Simulation summary

## half-Heusler LiMgBi, temperature: 300
Boltzmann equation in r2SCAN results
Tr(κL)/3 (r2SCAN, T = 300 K): 7.14 W/mK
experimental value: thermal conductivity 5.2 W/(m K) (single crystal, 300 K, thermal transport on a homemade instrument)